Task: estimate the PBE result for CaS₂O₇ (P2₁).
Answer: mean atomic volume 17.7 A^3/atom

Task: estimate the PBE result for laurionite-type Pb(OH)I.
Answer: mean atomic volume 22.9 A^3/atom
Experiment gives Pb(OH)I (Pnma) a volume of 21.56 Å³/atom (diffraction).

Q: What does r²SCAN+rVV10 give for YWO₄Br (P-1)?
A: The mean atomic volume is 17.5 A^3/atom.

Task: estimate the PBE result for Nb₂SiB (R-3m).
Answer: mass density 6.39 g cm⁻³, signed distance to the hull of all other phases (positive above) 306 meV atom⁻¹, cohesive energy 6.62 eV per atom and density of states at the Fermi energy 0.41 per eV per atom

Q: What does r2SCAN give for Cr₄MnGaSi₂ (I4/mcm)?
A: The mass density is 6.09 g cm⁻³, the signed distance to the hull of all other phases (positive above) is 53 meV atom⁻¹, the cohesive energy is 3.83 eV per atom and the density of states at the Fermi energy is 0.51 per eV per atom.

Q: What does HSE06 give for KTlSe₂ (I4/mcm)?
A: The mean atomic volume is 30.0 A^3/atom.

Task: estimate the r²SCAN+rVV10 result for CsTlTe₂ (I4/mcm).
Answer: shear modulus of elasticity 10.4 GPa and tensile modulus 26.2 GPa

Q: What does HSE06 give for MgC₂O₄ (P2₁/c)?
A: The calculated E_g is 5.23 eV.

Task: estimate the r2SCAN result for AlB2-type UB₂ (remark: the magnetic order is undecided).
Answer: maximum local magnetic moment 1.02 μ_B, μ_0M 0.42 T, magnitude of the spin polarization at the Fermi level 20 % and min(E_non-FM) − E_FM 2.4 meV per magnetic atom

Q: What does DFT (HSE06) give for layered LiCrO2 (R-3m)?
A: The bandgap of the HSE06 calculation used as input to G0W0 is 4.99 eV.

Q: What does r2SCAN give for Fe3Ir4Al (Im-3m)?
A: The mean atomic volume is 13.4 A^3/atom.

Task: estimate the HSE06 result for brannerite-type CdV2O6 (C2/m).
Answer: calculated minimum direct band gap 3.68 eV

Q: What does r²SCAN+D4 give for LiOH·H₂O (Cmc2₁)?
A: The ΔE_f is -1.31 eV per atom.
When LiOH(H2O) (C2/m) is measured, the formation enthalpy is -188.77 kcal/mol (single crystal, 298 K).

Q: What does r2SCAN give for NaLiTa2O6 (R3)?
A: The net magnetization is 0.00 μB/atom.

Q: What does r²SCAN+rVV10 give for GaCrTe3 (R3m)?
A: The calculated E_g is 0.28 eV.

Q: What does r²SCAN+rVV10 give for La₆PdI₁₀ (P-3m1) (remark: the magnetic order is undecided)?
A: The maximum local magnetic moment is 0.37 μ_B, the μ_0M is 0.00 T, the magnitude of the spin polarization at the Fermi level is 0.0 % and the min(E_non-FM) − E_FM is -1 meV per magnetic atom.

Q: What does PBE give for Ca₅As₃ (I4/mcm)?
A: The maximum local magnetic moment is 0.05 μ_B, the μ_0M is 0.05 T, the magnitude of the spin polarization at the Fermi level is 36 % and the min(E_non-FM) − E_FM is 18 meV per magnetic atom.

Task: estimate the r2SCAN result for Li₂CrMn₂As₃ (R-3m).
Answer: mass density 4.76 g cm⁻³ and cohesive energy 3.23 eV per atom

Q: What does HSE06 give for CuMnF₄ (P2₁/c)?
A: The maximum local magnetic moment is 4.24 μ_B, the μ_0M is 0.62 T and the min(E_non-FM) − E_FM is 0.0 meV per magnetic atom.

Task: estimate the r2SCAN result for Pa₂USn (I4/mcm).
Answer: mean atomic volume 24.1 A^3/atom

Q: What does r²SCAN+rVV10 give for KOs₂O₅(OH) (C2)?
A: The ΔE_f is -1.28 eV per atom.

Task: estimate the constrained RPA (on PBEsol's bands without spin) result for MoF₃ (R-3c).
Answer: partially screened Coulomb interaction U of the frontier d bands (cRPA) 4.3 eV, on-site exchange interaction J of the frontier d bands in the constrained random-phase approximation 0.38 eV, U/W for the frontier d manifold in the constrained random-phase approximation 3.09 and energy cost of moving an electron between two ions divided by the hopping broadening of its orbitals 3.90

Q: What does optB86b-vdW give for Ca3InTeI5 (R3m)?
A: The net magnetization is 0.00 μB/atom.

Task: estimate the r2SCAN result for Li₂CuAuO₄ (Fmmm).
Answer: calculated minimum direct band gap 0.87 eV

Q: What does r2SCAN give for Ba2AgNbO6 (Fm-3m)?
A: The net magnetization is 0.00 μB/atom.

Task: estimate the r2SCAN result for Fe₆CoRh (I4/mmm).
Answer: net magnetization 2.42 μB/atom

Q: What does r2SCAN give for K₄MgTe₃O₁₂ (P1)?
A: The mass density is 4.11 g cm⁻³, the signed distance to the hull of all other phases (positive above) is 31 meV atom⁻¹ and the cohesive energy is 3.89 eV per atom.

Task: estimate the PBE result for ZrNiZn (P-62m).
Answer: net magnetization 0.00 μB/atom

Q: What does r2SCAN give for YMn₃O₆ (C2/m)?
A: The calculated minimum direct band gap is 1.51 eV.

Task: estimate the HSE06 result for AgF₂ (Pbca).
Answer: calculated minimum direct band gap 2.74 eV and mass density 5.51 g cm⁻³
In the lab, it shows a band gap of 2.2 eV (alpha-AgF2, ceramic, spectroscopic ellipsometry) and a density of 5.942 g/cm³ (293 K).

Q: What does r²SCAN+rVV10 give for Cs₂GdGaSe₄ (Fddd)?
A: The mass density is 3.10 g cm⁻³, the signed distance to the hull of all other phases (positive above) is 256 meV atom⁻¹ and the cohesive energy is 3.79 eV per atom.

Task: estimate the HSE06 result for FrSrSb (P6₃/mmc).
Answer: calculated minimum direct band gap 1.21 eV